Calculated properties

orthorhombic TaP [Pnma] | r2SCAN meta-GGA (remark: without LO-TO splitting) | highest-frequency Γ mode without LO–TO splitting: 394 cm-1; vs observed: TaP (I41md): highest zone-centre phonon = 411 cm⁻¹ (single crystal, Raman at room temperature)
orthorhombic SnPb2SiO8 [Cmmm] | PET-OMAD-S (machine-learned potential) (remark: without LO-TO splitting) | highest-frequency Γ mode without LO–TO splitting: 712 cm-1
tetragonal SrTiO3 | DFT-LDA (remark: without LO-TO splitting) | highest-frequency Γ mode without LO–TO splitting: 855 cm-1; vs observed: SrTiO3 (cubic perovskite, Pm-3m): highest zone-centre phonon = 546.1 cm⁻¹ (single crystal, 300 K, FTIR reflectivity)
CuAl2-type Ta2Ni, (100)-plane biaxial strain: -1% | r2SCAN meta-GGA (remark: without LO-TO splitting) | highest-frequency Γ mode without LO–TO splitting: 359 cm-1
rhombohedral Mn2Pb3Se2Te3 [R3m] | DFT (PBEsol) (remark: not the ground state; without LO-TO splitting) | highest-frequency Γ mode without LO–TO splitting: 159 cm-1
tetragonal NbMo7 [P4/mmm] | PET-OMat-S (machine-learned potential) (remark: without LO-TO splitting) | highest-frequency Γ mode without LO–TO splitting: 257 cm-1
trigonal Ni2Ga2Sn [P-3m1] | HSE06 hybrid DFT (remark: without LO-TO splitting) | highest-frequency Γ mode without LO–TO splitting: 260 cm-1
tetragonal AgGaTe2 [P-4m2] | DFT (PBEsol) (remark: without LO-TO splitting) | highest-frequency Γ mode without LO–TO splitting: 215 cm-1
BeHg4Se5 [I-4], +2% biaxial strain in the (001) plane | vdW-DF2 (remark: without LO-TO splitting) | highest-frequency Γ mode without LO–TO splitting: 361 cm-1
tetragonal AgAl4 [I4/mmm] | EAM (force field) (remark: without LO-TO splitting) | highest-frequency Γ mode without LO–TO splitting: 276 cm-1
tetragonal ordered MgS0.8Te0.2 [I-4m2] | r2SCAN+D3(BJ)-ATM (remark: without LO-TO splitting) | highest-frequency Γ mode without LO–TO splitting: 394 cm-1
orthorhombic WPt2 [Immm], ε = -2.25% along [100], all other strain components zero | r2SCAN meta-GGA (remark: without LO-TO splitting) | highest-frequency Γ mode without LO–TO splitting: 191 cm-1
rhombohedral Fe2Ni2Ga [R-3m], lattice parameters set to Fe2Ni2Al values | DFT (PBEsol) (remark: without LO-TO splitting) | highest-frequency Γ mode without LO–TO splitting: 265 cm-1
monoclinic CaPbSn2Te4 [P2/m] | r2SCAN meta-GGA (remark: without LO-TO splitting) | highest-frequency Γ mode without LO–TO splitting: 167 cm-1
rhombohedral ordered Ge0.5Si3.5C [R3m] | r2SCAN meta-GGA (remark: without LO-TO splitting) | highest-frequency Γ mode without LO–TO splitting: 749 cm-1
orthorhombic Ta2PtPd [Cmmm] | PET-MAD-S 1.6 (machine-learned potential) (remark: without LO-TO splitting) | highest-frequency Γ mode without LO–TO splitting: 201 cm-1
Si2CN4 [Aea2] | HISS (remark: without LO-TO splitting) | highest-frequency Γ mode without LO–TO splitting: 2394 cm-1
tetragonal TaRh [P4/mmm] | r2SCAN meta-GGA (remark: without LO-TO splitting) | highest-frequency Γ mode without LO–TO splitting: 198 cm-1
Pb2Se3 [R-3m] | DFT-LDA (remark: without LO-TO splitting) | highest-frequency Γ mode without LO–TO splitting: 158 cm-1
rhombohedral Li4RaSb2 [R-3m] | DFT (PBEsol) (remark: without LO-TO splitting) | highest-frequency Γ mode without LO–TO splitting: 364 cm-1
tetragonal Lu10CuAu [I4/mmm], -1.2% axial strain in the [001] direction | DFT (PBEsol) (remark: without LO-TO splitting) | highest-frequency Γ mode without LO–TO splitting: 117 cm-1
orthorhombic Rb4Li2BiSb [Amm2], -3% axial strain in the [001] direction | r2SCAN meta-GGA (remark: without LO-TO splitting) | highest-frequency Γ mode without LO–TO splitting: 440 cm-1
cubic Ca3MgN [Pm-3m] | PET-MAD-S 1.6 (machine-learned potential) (remark: without LO-TO splitting) | highest-frequency Γ mode without LO–TO splitting: 254 cm-1
Hf3CN2 [Immm] | r2SCAN meta-GGA (remark: without LO-TO splitting) | highest-frequency Γ mode without LO–TO splitting: 618 cm-1
tetragonal Cs4RbCuO2Te [P4/mmm] | MACE-MPA-0 (machine-learned potential) (remark: without LO-TO splitting) | highest-frequency Γ mode without LO–TO splitting: 590 cm-1
wurtzite MgTe [P63mc], +0.75% biaxial strain in the (0001) plane | PET-OMAD-S+D3(BJ) (machine-learned potential) (remark: without LO-TO splitting) | highest-frequency Γ mode without LO–TO splitting: 267 cm-1
rhombohedral MgCr2SnO6 [R3] | DFT (PBEsol) (remark: without LO-TO splitting) | highest-frequency Γ mode without LO–TO splitting: 611 cm-1
Hg2Cd2SeTe3 [Fmm2] | r2SCAN meta-GGA (remark: without LO-TO splitting) | highest-frequency Γ mode without LO–TO splitting: 172 cm-1
orthorhombic ZrRhAl2 [Cmcm] | DFT (PBEsol) (remark: without LO-TO splitting) | highest-frequency Γ mode without LO–TO splitting: 386 cm-1
tetragonal ZrHfZn [I4mm], lattice parameters set to ZrTiZn values | PET-MAD-S 1.6 (machine-learned potential) (remark: without LO-TO splitting) | highest-frequency Γ mode without LO–TO splitting: 204 cm-1
orthorhombic LiGaSSe [I2_12_12_1], -3% biaxial strain in (010), no Poisson relaxation | SevenNet-0 (machine-learned potential) (remark: without LO-TO splitting) | highest-frequency Γ mode without LO–TO splitting: 348 cm-1
orthorhombic Au2GaAlO4 [Pnnm] | r2SCAN meta-GGA (remark: without LO-TO splitting) | highest-frequency Γ mode without LO–TO splitting: 730 cm-1